Simulation summary

[HSE06] zinc tin phosphide (space group P4̄m2): calculated min. direct gap = 1.40 eV [lab value: ZnSnP2 (chalcopyrite, I-42d): band gap = 1.64 eV (photoelectrochemical measurement)]
[HSE06] NiGeO₃ (space group R3̄): calculated min. direct gap = 4.85 eV, calculated Eg (with SOC) = 4.75 eV
[HSE06] Cs4Na2La2H3F9 (space group Pm-3m): calculated min. direct gap = 4.25 eV, calculated Eg (with SOC) = 4.20 eV
[HSE06] Ti₂SnO₆ (space group Pbcn): calculated min. direct gap = 4.11 eV, calculated Eg (with SOC) = 3.94 eV, mass per unit volume = 5.37 g/cm3, formation energy with respect to competing phases = 46 meV atom⁻¹
[HSE06] W₄SeS₇ (space group P6₃mc): calculated min. direct gap = 2.16 eV, calculated Eg (with SOC) = 1.66 eV
[HSE06] BaBeTe2 (space group I-42d): calculated min. direct gap = 1.56 eV, calculated Eg (with SOC) = 1.48 eV
[HSE06] Al₂H₆B₃C₃P₅O₂₀ (space group Cc): calculated min. direct gap = 6.56 eV, mass per unit volume = 2.32 g/cm3, formation energy with respect to competing phases = 40 meV atom⁻¹
[r2SCANh] Cd₃As₂O₆ (space group C2/m): calculated min. direct gap = 3.53 eV, mass per unit volume = 4.97 g/cm3, formation energy with respect to competing phases = 165 meV atom⁻¹
[HSE06] magnesium aluminum oxide (space group R3m): calculated min. direct gap = 7.05 eV, mass per unit volume = 3.58 g/cm3, formation energy with respect to competing phases = 9 meV atom⁻¹ [lab value: MgAl2O4 (spinel, Fd-3m): density = 3.6 g/cm³ (298 K)]
[HSE06] ScAsO3 (space group Pnma): calculated min. direct gap = 3.76 eV
[HSE06] NaSn₂As₃ (space group Cmc2₁): calculated min. direct gap = 0.93 eV, calculated Eg (with SOC) = 0.86 eV
[HSE06] CsInSe₂ (space group C2/c): calculated min. direct gap = 2.71 eV